Simulation summary

formula; symmetry; case; theory; calculated lowest direct bandgap [eV]; observed
rutile SnO2; -; -; HSE06@PBE; 2.752; band gap = 3.54 eV
tetragonal LaCuOTe; P4/nmm; (100) face, 8.4 Å thick film; PBE; 1.192; bulk LaCuOTe (ZrCuSiAs type, P4/nmm): band gap = 2.3 eV
c-BN; -; (110) face, 5.1 Å thick film; PBE; 3.328; BN (hexagonal (layered), P63/mmc): smallest direct gap = 6.42 eV (film, 300 K, photocurrent excitation spectroscopy)
GaAs; -; (110) face, 12.2 Å thick film; PBEsol; 0.912; bulk GaAs (sphalerite, F-43m): band gap = 1.43 eV (at Γ)